First-principles data

Calculations on orthorhombic ZnGeN$_2$ [Pna2$_1$, orthorhombic] (temperature: 300) with DFT-HSE06 yield a lattice thermal conductivity in its best direction at 300 K by the Boltzmann equation in HSE06 of 68.21 W/(m K), a mean lattice thermal conductivity with one isotope of each element at 300 K by the Boltzmann equation in HSE06 of 69.79 W/(m K), a share of the heat-carrying phonons' scattering that is by four-phonon collisions at 300 K by the Boltzmann equation in HSE06 of 3.4 %, a free path beyond which half of the heat is carried at 300 K by the Boltzmann equation in HSE06 of 463.1 nm, a lattice thermal conductivity along a at 300 K by the Boltzmann equation in HSE06 of 62.67 W/(m K) and a lattice thermal conductivity along b at 300 K by the Boltzmann equation in HSE06 of 63.48 W/(m K).

Calculations on hexagonal Li$_2$Pd [P6/mmm, hexagonal] with DFT-r2SCAN yield a theoretical band gap of 0.0 eV.

Calculations on hexagonal ScC [P$\bar{6}$m2, hexagonal] with DFT-PBEsol yield a shear modulus of 97 GPa and a Young's modulus of 242 GPa.

With DFT-r2SCAN, we obtain for the (1 0 $\bar{1}$) surface plane of triclinic La$_2$W$_2$O$_9$ a surface energy of 0.6 J/m2.

Calculations on the (0001) surface plane of trigonal Ti$_2$NbH$_7$ [P$\bar{3}$m1, trigonal] with DFT-r2SCAN yield a work function of 4.1 eV.

With DFT-HSE06, we obtain for hexagonal ZnThN$_2$ [P6$_3$/mmc, hexagonal] a volume of 18 Å³/atom.

With Boltzmann equation in r2SCAN+U, we obtain for orthorhombic Mo$_2$O$_3$ [Pbcn, orthorhombic] (remark: without scattering by spins) a ratio of the best direction's lattice thermal conductivity to the worst's at 300 K by the Boltzmann equation in r2SCAN+U of 1.15, a lattice thermal conductivity in its worst direction at 300 K by the Boltzmann equation in r2SCAN+U of 23.45 W/(m K) and a mean lattice thermal conductivity in r2SCAN+U at 300 K of 24.7 W/(m K).

Calculations on tetragonal ZnGa$_2$GeN$_4$ [I$\bar{4}$2m, tetragonal] with DFT-r2SCAN yield a theoretical least direct gap of 2.09 eV. When ZnGa2GeN4 (alloy, P63mc) is measured, the band gap is 3.02 eV.

With DFT-HSE06, we obtain for trigonal Mo$_2$SiS$_6$ [P$\bar{3}$m1, trigonal] a theoretical least direct gap of 1.98 eV.

With DFT-r2SCAN, we obtain for the (1 1 0) surface plane of triclinic YAc$_3$Be$_4$O$_{10}$ [P1, triclinic] a surface energy of 1.2 J/m2.

With DFT-r2SCAN, we obtain for rhombohedral Bi$_2$MnTiO$_6$ [R3, rhombohedral] a density of 7.83 g/cm³, an energy above competing phases of 52 meV/atom and a cohesive energy of 4.99 eV/atom.

Calculations on InTaF6 [Fm-3m] with r2SCAN+rVV10 yield a volume of 25 Å³/atom.

With a fit to the RPA's screening (on r2SCAN's bands), we obtain for BeSiO3 [Cc] an inverse range of the screening of 1.43 Å⁻¹.

Calculations on tetragonal Lu$_2$Sn$_2$O$_7$ [P4$_1$2$_1$2, tetragonal] with DFT-HSE06 yield a theoretical band gap of 4.2 eV.

Calculations on Ge2SbAs3 [Pmc21] with r2SCAN+rVV10 yield a volume of 25 Å³/atom.

With r2SCAN+rVV10, we obtain for orthorhombic WMoS$_4$ [Pmmn, orthorhombic] (temperature: 300) a lattice thermal conductivity in its best direction at 300 K by the Boltzmann equation in r2SCAN of 95.72 W/(m K), a mean lattice thermal conductivity with one isotope of each element at 300 K by the Boltzmann equation in r2SCAN of 63.52 W/(m K), a share of the heat-carrying phonons' scattering that is by four-phonon collisions at 300 K by the Boltzmann equation in r2SCAN of 2.4 %, a free path beyond which half of the heat is carried at 300 K by the Boltzmann equation in r2SCAN of 172.0 nm, a lattice thermal conductivity along a at 300 K by the Boltzmann equation in r2SCAN of 95.72 W/(m K) and a lattice thermal conductivity along b at 300 K by the Boltzmann equation in r2SCAN of 2.25 W/(m K).

With DFT-r2SCAN, we obtain for orthorhombic MgB$_4$ [Pnma, orthorhombic] a density of 2.53 g/cm³, an energy above competing phases of -5 meV/atom and a cohesive energy of 5.45 eV/atom. Experimentally, it has a density of 2.495 g/cm³ (pycnometry).

Calculations on hexagonal ScCd$_2$ [P6$_2$22, hexagonal] with DFT-r2SCAN yield a volume of 22 Å³/atom.

Calculations on orthorhombic Ba$_{11}$InSb$_2$As$_7$ [Iba2, orthorhombic] (temperature: 300) with r2SCAN+rVV10 yield a share of the heat-carrying phonons' scattering that is by four-phonon collisions at 300 K by the Boltzmann equation in r2SCAN of 23.0 % and a free path beyond which half of the heat is carried at 300 K by the Boltzmann equation in r2SCAN of 11.8 nm.

Calculations on tetragonal LuVO$_4$ [I4$_1$/amd, tetragonal] (temperature: 300, grain: 50) with Boltzmann equation in PET-MAD, on a structure that the potential relaxed and DFT didn't yield a mean lattice thermal conductivity in grains of 50 nm at 300 K by the Boltzmann equation in a learned potential of 4.16 W/(m K).

With DFT-r2SCAN, we obtain for tetragonal Rh$_2$Ga$_9$ [I4/m, tetragonal] a volume of 17 Å³/atom. When Rh2Ga9 (Pc) is measured, the volume is 16.40 Å³/atom (diffraction).

With r2SCAN+rVV10, we obtain for tetragonal Tl$_3$Al$_5$As$_8$ [P$\bar{4}$, tetragonal] a shear modulus of 35 GPa and a Young's modulus of 89 GPa.

With DFT-r2SCAN, we obtain for CoSi3 [Im-3] a largest atomic moment of 0.23 μB, a magnetisation of 0.06 T, a size of the spin polarisation at Fermi level of 2 % and a lead of parallel spins over the best other order of 5 meV per magnetic atom.

With DFT-r2SCAN, we obtain for MoTe [P63/m] a bulk modulus of 19 GPa.